First-principles data

HSEsol predicts that TiWPtAl<sub>3</sub> (space group Amm2) has a calculated band gap of 0.0 eV.

r2SCAN predicts that Ba<sub>2</sub>TlTaO<sub>6</sub> (space group Fm-3m) has a lowest optical phonon at the zone centre (negative if imaginary) of -86.16 cm⁻¹.

TM gives ScIn<sub>2</sub>Te<sub>2</sub>S<sub>2</sub> (space group Cm) (remark: doubtful: it includes the strain energy of another functional's geometry) an energy of formation of -0.8 eV/atom.

r²SCAN+D3(BJ) gives Cd<sub>2</sub>AlPO<sub>2</sub> (space group Cmc2<sub>1</sub>) a mean electron mass of 0.17 m_e.

HSE06 gives VP2 (space group C2/m) (+0.8% uniaxial strain along [001]) a calculated band gap of 0.0 eV.

PBEsol gives ScTiMn4 (space group F-43m) (-1% biaxial strain in the (111) plane) a net moment of 0.2 μB/atom.

r2SCAN gives BaLa2Zn2 (space group Cmmm) a volume of 34 Å³/atom.

r2SCAN gives orthorhombic perovskite BaTiO<sub>3</sub> a lowest optical phonon at the zone centre (negative if imaginary) of -73.77 cm⁻¹, a mean electronic relative permittivity of 5.295 and a long-wavelength refractive index (mean over directions) of 2.301. Experiment gives it a refractive index of 2.395 (orthorhombic, at 589 nm, least principal value). Experiment gives BaTiO3 (P4mm) an electronic permittivity of 5.8 (square of refractive index).

DD-RSH-CAM predicts that Ga<sub>2</sub>Se<sub>3</sub> (space group I4<sub>1</sub>md) ((001)-plane biaxial strain: -1.2%) has a calculated band gap of 3.3 eV. In experiments on unstrained Ga2Se3 (phase not stated), the band gap is 1.9 eV.

AM05 gives InAl4P3N2 (space group R3m) a density of states within about 0.2 eV of the Fermi level of 0.073 states/eV per atom.

PET-MAD-S 1.6 (machine-learned potential) gives CaMgO<sub>2</sub> (space group Pmmn) ((001)-plane biaxial strain: +2.4%) an energy relative to the unstrained cell of 11.48 meV/atom and a mean in-plane stress, positive in tension of 6.406 GPa.

PBEsol gives YAg4Al (space group F-43m) (on the lattice of YAg4In) (remark: doubtful) a phonon-limited resistivity at 300 K of 79 μΩ cm.

r2SCAN gives ZrIr2Pt (space group P4/mmm) a volume of 16 Å³/atom.

MS0 gives MoGeSi (space group Cmmm) an energy of formation of -0.2 eV/atom.

MS1 gives Nb<sub>3</sub>Rh (space group Pm-3n) a volume of 17 Å³/atom. In the lab, it shows a volume of 16.73 Å³/atom (diffraction).

BLYP gives TiAuZn<sub>2</sub> (space group P4/mmm) (remark: without LO-TO splitting) a top optical phonon of 224 cm-1.